Crystal & Symmetry & System & Functional & Remark & Result & expt. \\
\hline
AgCuAsO4 & I-4 & +1.5% shear strain between [100] and [001] & GGA-PBEsol & - & maximum local spin moment 0.508 μ_B; ΔE vs. the undeformed cell 0.209 meV per atom; shear stress 0.339 GPa & - \\
MgScAuCu & F-43m & - & DFT-LDA & - & calculated E$_g$ 0.00 eV & - \\
tetragonal SrHfO$_3$ & - & - & r²SCAN & doubtful: two programs disagree under PBEsol & static ε$_r$ 34.3 & SrHfO3 (orthorhombic perovskite, Pnma): static permittivity = 26.2 (300 K, parallel-plate capacitance) \\
TaNb$_3$Se$_2$ & P4mm & - & rVV10 & - & bulk modulus B 78 GPa & - \\